Calculated properties

DFT (PBEsol) run on Co3PtSi4 in R3, #146 finished: density of states within about 0.2 eV of the Fermi level = 0.427 states/eV per atom
DFT (PBEsol) run on NbWO5 in I4mm, #107 finished: density of states within about 0.2 eV of the Fermi level = 0.269 states/eV per atom
DFT (PBE) run on LaAgZn in P-6m2, #187, ε_[11-20] = +2%, uniaxial finished: density of states within about 0.2 eV of the Fermi level = 0.750 states/eV per atom, energy relative to the unstrained cell = 1.663 meV/atom, uniaxial stress, positive in tension = 1.285 GPa
DFT (r2SCAN) run on BiFeO3 in R3m, #160, at 12 GPa finished: density of states within about 0.2 eV of the Fermi level = 0.398 states/eV per atom, spin polarisation near the Fermi level = -53.28 %, largest spin moment on one atom = 3.243 μB [experiment: BiFeO3 (perovskite, R3c) at ambient pressure: ordered moment = 3.7 μB (for Fe, neutron diffraction)]
DFT (PBEsol) run on PdNiSn2 in Pmn2_1, #31 finished: density of states within about 0.2 eV of the Fermi level = 0.277 states/eV per atom
DFT (PBEsol) run on RbKRhF6 in F-43m, #216, ε_[001] = +0.75%, uniaxial finished: density of states within about 0.2 eV of the Fermi level = 0.801 states/eV per atom, spin polarisation near the Fermi level = -99.39 %, largest spin moment on one atom = 0.685 μB
revPBE run on ZrS2 in Fm-3m, #225 (remark: doubtful) finished: density of states within about 0.2 eV of the Fermi level = 0.125 states/eV per atom
DFT-LDA run on CuSnO2 in P4/nmm finished: density of states within about 0.2 eV of the Fermi level = 0.360 states/eV per atom
PBEsol+SOC run on MoTiN2 in P4/mmm, #123 (remark: doubtful) finished: density of states within about 0.2 eV of the Fermi level = 0.579 states/eV per atom
revPBE run on ScZrTaV in Pmm2, #25, (001) plane strained biaxially by +1.5% finished: density of states within about 0.2 eV of the Fermi level = 1.118 states/eV per atom, mean Fermi velocity = 3.065 10⁵ m/s
DFT (PBEsol) run on TiVSi4 in F222, #22, at 1.5 GPa finished: density of states within about 0.2 eV of the Fermi level = 0.323 states/eV per atom
AM05 run on fcc Ti finished: density of states within about 0.2 eV of the Fermi level = 1.651 states/eV per atom, mean Fermi velocity = 3.538 10⁵ m/s, shear modulus (Hill average) = 37.75 GPa, Young's modulus (Hill average) = 102.0 GPa, elastic constant C11 = 139.8 GPa, elastic constant C12 = 101.8 GPa [experiment: Ti (P63/mmc): shear modulus = 43 GPa (approximate), Young's modulus = 116 GPa (ultrasonic pulse-echo)]
DFT (PBE) run on Mn2ReCSn in P4/mmm, #123, (001) plane strained biaxially by +1% finished: density of states within about 0.2 eV of the Fermi level = 0.615 states/eV per atom, spin polarisation near the Fermi level = -20.91 %, largest spin moment on one atom = 1.396 μB
rev-vdW-DF2 run on NbPbC2 in P-3m1, #164 finished: density of states within about 0.2 eV of the Fermi level = 0.369 states/eV per atom
SCAN run on LiAu in R-3m, #166 finished: density of states within about 0.2 eV of the Fermi level = 0.282 states/eV per atom, mean Fermi velocity = 10.45 10⁵ m/s
DFT-LDA run on RuIr in Pm-3m finished: density of states within about 0.2 eV of the Fermi level = 2.303 states/eV per atom, mean Fermi velocity = 2.741 10⁵ m/s, spin polarisation near the Fermi level = 3.81 %, largest spin moment on one atom = 0.151 μB